Formula; Space group; System; Theory; Remark; Result; experiment
monoclinic RbAuCl4 (rubidium tetrachloroaurate); #15; Pt_Au, 1 out of 6; r²SCAN; doubtful; calculated width of the largest electronic gap close to EF 1.306 eV; undoped RbAuCl4 (layered ABX4 type, monoclinic, C2/c): optical gap 2.37 eV (powder absorption spectroscopy)
calcium titanate-type magnesium aluminate; -; Ni_Al, 1 out of 20; r²SCAN; -; "total spin magnetic moment of the cell 1 Bohr magnetons; maximum site-projected spin moment 0.875 Bohr magnetons"; -
cubic Ag (silver); #225; (311)-oriented surface, 15.9 Å thick film; HSE; doubtful: it includes the strain energy of another functional's geometry; surface energy 0.88 J m⁻²; Ag (Fm-3m): mean surface energy 1.12 J/m² (at the melting point)
rhombohedral PbHfO3 (lead hafnate); #167; -; r²SCAN; -; formation energy -2.85 eV per atom; -
tetragonal CsMgP; #129; -; r²SCAN; -; electron band mass 0.46 mₑ; -
monoclinic Zr2TiS4Se2; #8; neutral V_S (site 4 of 4), 36-atom host supercell, chemical potentials taken from the elemental phases; HSE06+D3(BJ); doubtful: it includes the strain energy of another functional's geometry; E_form 3.42 eV; -
orthorhombic Fe3Al (triiron aluminide); #71; -; GGA-PBEsol; -; "aggregate compressional wave velocity VP 6.511 km/s; transverse elastic wave velocity in the polycrystal 3.480 km/s; θD from elastic constants 515.0 K"; -
(100) monoclinic Fe4Pt2Pd2Ni surface; #12; 10.7 Å thick film; HSE; -; calculated band gap Eg 0.00 eV; -
CaZrCu2; P4/mmm; neutral Ca-on-Zr antisite, 32-atom cell, from the pure elements; PET-MAD-S 1.6 (machine-learned potential); -; E_form 0.45 eV; -
tetragonal BaPd4BiP2; #123; Sb_Bi, 1 out of 4; r²SCAN; -; near-Fermi-level density of states (DOS, window half-width ≈ 0.4 eV) 0.573 states/eV per atom; -
monoclinic SbSeCl; #11; -; EV93; -; mh* (harmonic average over directions) 0.968 mₑ; -
(100) zircon-type EuCrO4 surface; -; 7.3 Å thick film; r²SCAN; -; maximum site-projected spin moment 6.489 Bohr magnetons; -
CaO4Cl2; -; neutral V_O in a sheet, supercell size: 28 atoms; GGA-PBEsol; doubtful; E_vac − E_CBM 1.96 eV; -
(10-10) hexagonal Ca3PdIn3Ge2 surface; #189; 12.6 Å thick film; r²SCAN; -; "mean nearest-neighbor separation 2.869 Å; z_max − z_min of the slab's atomic positions 11.53 Å; minimum distance between any two atoms 2.747 Å"; -
Ca4Au5Si3; Cm; neutral Ca vacancy (next to 7 Au, 4 Ca and 5 Si), 36-atom cell; GGA-PBEsol; doubtful: the average over energy may be far from the value at the Fermi level itself, and can even change the other way; near-Fermi-level density of states (DOS, window half-width ≈ 0.4 eV) 0.370 states/eV per atom; -
(001) orthorhombic BaAuGa2 surface; #63; 3.6 Å thick film; r²SCAN+SOC; -; calculated band gap Eg 0.00 eV; -
monoclinic Ga6N3P2As; #6; neutral Li_i, supercell size: 24 atoms; GGA-PBEsol; -; near-Fermi-level density of states (DOS, window half-width ≈ 0.4 eV) 0.129 states/eV per atom; -
CaRhSiN; P4/nmm; (100) surface, 3.9 Å film; HSE; doubtful: it includes the strain energy of another functional's geometry; surface energy 1.32 J m⁻²; -
(001) monoclinic Sr4IrPd surface; #15; 9.6 Å thick film; MS-B86bl; -; near-Fermi-level density of states (DOS, window half-width ≈ 0.2 eV) 0.711 states/eV per atom; -
TeS2; C2; sheet, 4 layers; HSE06+D3; -; calculated band gap Eg 2.33 eV; -
(110) cubic IrCo2Ga surface; #216; 6.2 Å thick film; r²SCAN+rVV10; doubtful: it includes the strain energy of another functional's geometry; surface energy 2.10 J m⁻²; -
YSc4; I4/m; (110) surface, 20.7 Å film; WC; -; near-Fermi-level density of states (DOS, window half-width ≈ 0.2 eV) 1.992 states/eV per atom; -
lisiguangite (CuPtBiS3); -; (001)-oriented surface, 12.5 Å thick film; HSE; -; "mean nearest-neighbor separation 2.340 Å; z_max − z_min of the slab's atomic positions 10.70 Å; minimum distance between any two atoms 2.224 Å"; -
Ti3CoPd2; P4/mmm; neutral Co vacancy, 24-atom cell; PBEsol+DMFT; -; "long-time d-shell moment in the paramagnet (maximum over sites) 0.352 Bohr magnetons; highest instantaneous on-site magnetic moment of the d electrons 1.692 Bohr magnetons"; -
La2ScGe2; -; (100) slab, roughly 8 angstroms thick, using the ordered phase's crystallographic axes; MS0; -; near-Fermi-level density of states (DOS, window half-width ≈ 0.2 eV) 1.043 states/eV per atom; -
(11-20) rhombohedral InGaAl3P5 surface; #160; 7.8 Å thick film; r²SCAN; -; surface energy 0.89 J m⁻²; -
(11-20) rhombohedral RuNi2Cu2 surface; #166; 6.4 Å thick film; GGA-PBEsol; -; surface energy 2.48 J m⁻²; -
(100) orthorhombic Mg2YIn3 surface; #65; 6.8 Å thick film; MS0; -; workfunction 3.67 eV; -
orthorhombic Fe2Co2PtNi3; #25; neutral V_Fe (next to 2 Co, 6 Ni and 4 Pt), 32-atom host supercell, chemical potentials taken from the elemental phases; r²SCAN+rVV10; -; E_form 1.96 eV; -
tetragonal TiPt9Cu2; #123; neutral V_Pt (site 4 of 4), supercell size: 48 atoms; r²SCAN; -; near-Fermi-level density of states (DOS, window half-width ≈ 0.4 eV) 0.818 states/eV per atom; -
Mg2CdZnTe4; I-42m; Sb substituting for Cd, 1 in 4; optB86b-vdW; doubtful: the k-mesh, or the interpolation on it, may be too coarse; calculated width of the largest electronic gap close to EF 0.477 eV; -
(010) monoclinic Cu2GeO3 surface; #9; 5.3 Å thick film; r²SCAN; -; E_vac − E_CBM 4.81 eV; -